Calculated properties

According to PBE+U, cubic BaTiO3 (Pm-3m) (+2.4% biaxial strain in the (111) plane, other dimensions held) has a calculated VBM–CBM gap of 1.82 eV. When unstrained BaTiO3 (Pm-3m) is measured, the band gap is 3.41 eV (thermal gap from high-temperature equilibrium conductivity (above 600 C), conductivity minimum vs PO2). At the HSE06@PBE level, ZnCdSn2O6 (R3) (+2.4% uniaxial strain along [0001]) shows a calculated VBM–CBM gap of 2.65 eV. According to revPBE, AgInOS (P3m1) (at 2 GPa) has a calculated VBM–CBM gap of 0.00 eV. At the HSE03 level, a sheet of SnGeSb4Te8 shows a calculated VBM–CBM gap of 0.70 eV. According to TASK, copper indium sulfide (I-42d) (keeping the CuGaS₂ lattice) has a calculated VBM–CBM gap of 1.35 eV. In experiments on unstrained CuInS2 (I-42d), the band gap is 1.5 eV (optical absorption and thermoreflectance). According to HSE06@PBE, monoclinic GaAlO3 (C2/m) has a calculated VBM–CBM gap of 5.07 eV. Experimentally, GaAlO3 (alloy, R-3c) has a band gap of 6.45 eV (film, XPS energy-loss onset). According to GW (G0W0 from PBEsol), lithium gallium oxide (P4/mmm) (+1.6% [001] uniaxial strain) has a calculated VBM–CBM gap of 3.19 eV. Measurements on LiGaO2 (Pna21) find an optical gap of 5.6 eV (at an unstated temperature, on a sample made by ion exchange). At the HSE06 hybrid DFT level, SnO2 (I-42d) shows a calculated VBM–CBM gap of 3.92 eV. When SnO2 (P42/mnm) is measured, the band gap is 3.5 eV (n-type electrode). At the HSE06 hybrid DFT level, CdIn2Se2Te2 (C2) (+1.5% uniaxial strain along [100]) shows a calculated VBM–CBM gap of 1.33 eV. According to r2SCAN meta-GGA, FeMn₂Ni (P4/mmm) has a calculated VBM–CBM gap of 0.00 eV. At the HSE06@PBE level, In₃AlO₆ (R3) shows a calculated VBM–CBM gap of 3.07 eV. According to DFT (PBEsol), La2ReO5 (I4/m) (-1% uniaxial strain along [110]) has a calculated VBM–CBM gap of 1.00 eV. According to optB88-vdW, ScInGaAlS₆ (R3) (under biaxial strain of -0.5% in the (11-20) plane) has a calculated VBM–CBM gap of 1.56 eV. At the HSE06+D3(BJ) level, alpha-quartz GeO2 (P3221) shows a calculated VBM–CBM gap of 5.34 eV. When GeO2 (P3221) is measured, the band gap is 6.6 eV (hexagonal, quartz type). According to RPBE, a nanosheet of HfSeTe (+3% in-plane biaxial strain) has a calculated VBM–CBM gap of 0.47 eV. According to rSCAN, WCoSi (Amm2) has a calculated VBM–CBM gap of 0.00 eV. According to GW (G0W0 from PBE), cubic BZO (Pm-3m) (at 4.5 GPa) has a calculated VBM–CBM gap of 4.59 eV. As measured, BaZrO3 (Pm-3m) at ambient pressure has a band gap of 4.97 eV (powder, 295 K, diffuse reflectance). According to GW (G0W0 from PBE), MgZnO2 (P3m1) (at 4 GPa) has a calculated VBM–CBM gap of 3.57 eV. Measurements on Mg0.5Zn0.5O (alloy) find a band gap of 4.5 eV (film). At the HSE06@PBE level, GeSi₂O₆ (C222) (under biaxial strain of +2% in the (100) plane) shows a calculated VBM–CBM gap of 6.13 eV. At the HSE06@PBE level, BaPbSn₂O₆ (P4/mmm) shows a calculated VBM–CBM gap of 2.89 eV. According to MS2, BAl₂PAs₂ (Imm2) has a calculated VBM–CBM gap of 1.02 eV. At the HSE06@PBE level, MgCd₅Se₃Te₃ (P3m1) shows a calculated VBM–CBM gap of 1.04 eV. According to DFT (PBE), HfWO₅ (Pm) (under biaxial strain of +0.75% in the (100) plane) has a calculated VBM–CBM gap of 0.41 eV. According to PBE+D3(BJ), InVS₂Se₂ (P3m1) (keeping the BiVS₂Se₂ lattice) has a calculated VBM–CBM gap of 0.00 eV.